Y3Ir4Pb2 [I4/mmm] / r²SCAN / calculated band gap 0.00 eV
AgNbO3 [R-3] / r²SCAN / calculated band gap 2.71 eV; vs lab value: AgNbO3 (phase not stated): band gap 2.86 eV
TiMo2As2S2 [P63/mmc] / r²SCAN / calculated band gap 0.00 eV
Ba3PbSn4O12 [P4mm] / DFT-LDA / calculated band gap 1.23 eV
CaSc2O4 [Fd-3m] / HSE / calculated band gap 5.57 eV
MgHgO2 [R-3m] / HSE / calculated band gap 3.21 eV
Sm6Ge2OsS14 [P3] / r²SCAN (remark: 4f levels left out) / calculated band gap 1.32 eV
defect chalcopyrite CdAl2S4 / HSEsol / calculated band gap 3.96 eV; vs lab value: optical gap 3.94 eV (assuming a direct transition, at 85 K, from optical transmittance and reflectance, on a single crystal)
BaCaH4 [P4/nmm] / HSEsol / calculated band gap 2.37 eV
TaAsO4 [P21/c] / HSE / calculated band gap 4.63 eV
tetragonal CrB / r²SCAN / calculated band gap 0.00 eV; vs lab value: CrB (orthorhombic, Bf type, Cmcm): band gap 0 eV (metallic, no gap)
NaGdGe38Te8Se32 [P1] / HSE / calculated band gap 1.30 eV